Calculated properties

Task: estimate the r2SCAN meta-GGA result for V$_{3}$SrNSe$_{4}$ (Amm2, #38).
Answer: largest atomic moment 1.51 μB, magnetisation 0.00 T and lead of parallel spins over the best other order -64 meV per magnetic atom

Q: What does r2SCAN meta-GGA give for thallium indium oxide (Tl$_{7}$InO$_{12}$) (R$\bar{3}$, #148)?
A: The magnetic moment is 0.00 μB per atom.

Task: estimate the r2SCAN+rVV10 result for gallium molybdenum telluride (GaMoTe$_{2}$) (C2/m, #12).
Answer: density 5.45 g/cm³, energy above competing phases 68 meV/atom, cohesive energy 3.79 eV/atom and states at Fermi level 0.29 per eV per atom

Task: estimate the r2SCAN meta-GGA result for hafnium tungsten nitride (Hf$_{3}$WN$_{6}$) (R3, #146).
Answer: volume 12.2 Å³ per atom

Task: estimate the r2SCAN+rVV10 result for MgAlSb (P-3m1).
Answer: density 3.86 g/cm³, energy above competing phases 61 meV/atom, cohesive energy 3.05 eV/atom and states at Fermi level 0.13 per eV per atom

Task: estimate the r2SCAN meta-GGA result for ZrYO$_{2}$N (C2/m, #12).
Answer: volume 12.9 Å³ per atom

Q: What does r2SCAN+U give for rhombohedral MoFeO3 (#161) (remark: the magnetic order is undecided)?
A: The magnetic moment is 0.00 μB per atom.

Q: What does r2SCAN meta-GGA give for nickel indium carbide (NiIn$_{4}$C$_{2}$) (P$\bar{3}$, #147) (spin-paired calculation)?
A: The formation energy is -0.04 eV per atom.

Task: estimate the r2SCAN meta-GGA result for CeScCdH7 (C2/m) (remark: the magnetic order is undecided).
Answer: magnetic moment 0.00 μB per atom

Task: estimate the r2SCAN+U result for yttrium titanium oxide (YTiO$_{3}$) (Cc, #9).
Answer: volume 12.2 Å³ per atom
Experimentally, YTiO3 (Pnma) has a volume of 11.47 Å³/atom (127 K, diffraction).

Task: estimate the r2SCAN meta-GGA result for a (010) slab of palladium rhodium selenide (Pd$_{3}$RhSe$_{4}$) (P2/m, #10).
Answer: work function 5.13 eV

Q: What does r2SCAN meta-GGA give for a (131) slab of Mn-Ir compound Mn$_{2}$Ir (Cmmm, #65)?
A: The surface energy is 2.09 J/m².

Task: estimate the r2SCAN meta-GGA result for VBN$_{2}$(10$\bar{1}$1) surface (P6$_{3}$mc, #186) (remark: may be polar).
Answer: surface energy 1.69 J/m²

Task: estimate the r2SCAN meta-GGA result for a (01$\bar{1}$5) slab of niobium chromium carbide (NbCr$_{4}$C$_{3}$) (R$\bar{3}$m, #166).
Answer: work function 4.02 eV

Q: What does r2SCAN meta-GGA give for the Mn-Co-Be-Al compound Mn$_{2}$Co$_{3}$Be$_{20}$Al$_{5}$ (I$\bar{4}$m2, #119) (remark: the magnetic order is undecided)?
A: The magnetic moment is 0.13 μB per atom.

Task: estimate the r2SCAN meta-GGA result for CaMg5Bi3 (P2/m).
Answer: energy above competing phases 35 meV/atom